DFT results

Mg4Mo3WN8 [Imm2], -3% biaxial strain in the (001) plane, other dimensions held by DFT (PBEsol) -> computed band gap 0.70 eV
Bi₄GeSe₈Sn [R3m] by DFT (PBEsol) -> volume 31.0 Å³/atom
MgPb₂Te₆Zn₃ [Pmm2] by DD-r2SCANH -> computed band gap 1.44 eV
Cu₂Ni₂RhTi [Imm2] by HSE06 hybrid DFT -> volume 12.2 Å³/atom
BaCuPS4 [I-4], +3% biaxial strain in the (001) plane by vdW-DF-cx -> computed band gap 2.41 eV
BiIrO₆Rb [P312] by MACE-MPA-0 (machine-learned potential) (remark: without LO-TO splitting) -> highest zone-center phonon 570 cm-1
Ge₄PoSTe₂ [Fmm2], +2.4% biaxial strain in the (001) plane by r2SCAN meta-GGA -> energy relative to the unstrained cell 7.207 meV/atom, mean in-plane stress, positive in tension 1.746 GPa
Zr2MoTe6 [C2/m] by rev-vdW-DF2 -> density of states within about 0.2 eV of the Fermi level 0.771 states/eV per atom
In2AlTeSe2 [Cm], -2% biaxial strain in the (001) plane by rev-vdW-DF2 -> volume 29.5 Å³/atom
Cd₃Hg₂S₈Zn₃ [P3m1], -1% uniaxial strain along [0001] by Stillinger-Weber (force field) -> energy relative to the unstrained cell 0.742 meV/atom, uniaxial stress, positive in tension -1.046 GPa
Ba2Co3Sb2O2 [I4/mmm] by PET-OMat-S (machine-learned potential) (remark: doubtful: it relaxed to a cell whose proportions differ from the given one's by over 8%) -> shear modulus (Hill average) 37.53 GPa, Young's modulus (Hill average) 94.95 GPa, elastic constant C11 112.2 GPa, elastic constant C12 49.14 GPa, elastic constant C13 48.92 GPa, elastic constant C33 90.88 GPa
Co₂Fe₅Ni [Cmm2] by DFT (PBEsol) -> formation energy 0.03 eV/atom
CdFr₄P₂ [R3̄m] by DD-RSH-CAM -> computed band gap 1.25 eV
Pb₄SiSn₅ [Cm] by TPSS -> density of states within about 0.2 eV of the Fermi level 0.156 states/eV per atom
Cl₅Rb₂Tl [I4mm] by DFT-LDA (remark: without LO-TO splitting) -> highest zone-center phonon 281 cm-1
Cs2Rb2HgSb2 [R-3m], +1% biaxial strain in the (0001) plane by DFT (PBEsol) -> electron effective mass 0.27 m_e
Ca₄ClIN₂ [R3̄m] by r2SCAN meta-GGA -> electron effective mass 0.57 m_e
C₆H₈P₂O₄S [P2₁/m] by r2SCAN+D3(BJ) -> formation energy -0.33 eV/atom
C16H10O4S10 [P-1], at 1 GPa by rVV10 -> volume 12.5 Å³/atom [measured: C16H10O4S10 (P-1) at ambient pressure: volume 13.41 Å³/atom (110 K, diffraction)]
AlLaO₅Si [C2/c] by DFT (PBEsol) -> formation energy -3.24 eV/atom
Fe₂Ga₂Ir₂TiZr [I222] by DFT-LDA (remark: doubtful: it includes the strain energy of another functional's geometry) -> energy relative to the P-4m2 order with 100% unlike pairs 69.82 meV/atom
O₆SnV₂ [P3̄1m], spins alternating (0001) planes by HSE06 hybrid DFT -> largest spin moment on one atom 0.973 μB
AuSb₃Sn₂ [Cm] by r2SCAN meta-GGA (remark: doubtful: it includes the strain energy of another functional's geometry) -> formation energy 0.01 eV/atom
AsGaInP [Pmm2] by r2SCAN meta-GGA -> computed band gap 0.73 eV
BiO₂SbSe [Cmmm], -0.75% biaxial strain in the (001) plane by DFT (PBEsol) -> volume 17.2 Å³/atom
B₄FePt₃ [Pmm2], on the lattice of FeNi3B4 by PBEsol+DMFT -> largest lasting moment of a d shell in the paramagnet 0.289 μB, largest instantaneous moment of a d shell 1.621 μB, mass enhancement of the quasiparticles 1.265
AlB2 [P6/mmm], +2% uniaxial strain along [1-100] by HSE06 hybrid DFT -> computed band gap 0.00 eV
CFe₂LaSi₂Y [Cm], -2.4% uniaxial strain along [010] by HSE06 hybrid DFT -> volume 16.1 Å³/atom
MoSi₂V₂ [P4/mbm] by r2SCAN meta-GGA -> formation energy -0.46 eV/atom
Ge₄Ni₂TaZr [P4mm], +2.4% shear strain between [001] and [100] by r2SCAN meta-GGA -> computed band gap 0.00 eV
AlB₂InP₄ [P3m1], -4.5% biaxial strain in the (0001) plane by r2SCAN meta-GGA -> lattice constant a 3.417 Å, lattice constant c 12.48 Å, density 3.780 g/cm³, mean distance to the nearest neighbour 2.106 Å, shortest distance from B to its first shell of neighbours 1.956 Å, longest distance from B to its first shell of neighbours 2.071 Å
MnRhTe [F-43m] by SevenNet-l3i5 (machine-learned potential) -> formation energy -0.30 eV/atom